First-principles data

Mg₄Co (space group Ibam, #72) | HSE06 hybrid DFT | density of states within about 0.2 eV of the Fermi level: 0.340 states/eV per atom | spin polarisation near the Fermi level: -14.66 % | largest spin moment on one atom: 1.653 μB
CrP2Se6 (space group R3), +3% biaxial strain in the (0001) plane | DFT-LDA | magnetic moment: 0.2 μB/atom
NaZnF₃ (space group R3c, #161) | HSE06 hybrid DFT | electron effective mass: 0.50 m_e
Ti₃S₃Se₂Te (space group P3m1, #156) | r2SCAN+D3(BJ) | density of states within about 0.2 eV of the Fermi level: 0.518 states/eV per atom
Ti5VAlC3 (space group R3m), +0.5% uniaxial strain along [0001] | r2SCAN meta-GGA | magnetic moment: 0.1 μB/atom
VNi₂Te₆ (space group C2/m, #12) | HSE06 hybrid DFT | magnetic moment: 0.2 μB/atom
PdPtNiTe₆ (space group P312, #149) | DFT-LDA | density of states within about 0.2 eV of the Fermi level: 0.461 states/eV per atom
HfZr₅C₆ (space group C2/m, #12) | HSE06 hybrid DFT | density of states within about 0.4 eV of the Fermi level: 0.104 states/eV per atom
CuPtF₆ (space group P-1, #2) | r2SCAN meta-GGA | volume: 12 Å³/atom [measured: volume 12.28 Å³/atom (diffraction)]
C4H21NO6 (space group P21/m) | r2SCAN+D3(BJ) | lowest optical phonon at the zone centre (negative if imaginary): 47.49 cm⁻¹
ordered MnAl₁.₅Ga₁.₅ (space group C222, #21), under biaxial strain of +2.4% in the (001) plane | PET-OMat-S (machine-learned potential) | energy relative to the unstrained cell: 10.13 meV/atom | mean in-plane stress, positive in tension: 4.436 GPa
Au₂AgCu₂Zn₂ (space group C2/m, #12) | PET-OMAD-S (machine-learned potential) | shear modulus (Hill average): 26.99 GPa | Young's modulus (Hill average): 75.84 GPa | Poisson's ratio (Hill average): 0.405 | longitudinal speed of sound in a polycrystal: 3.662 km/s | transverse speed of sound in a polycrystal: 1.462 km/s | elastic Debye temperature: 203.3 K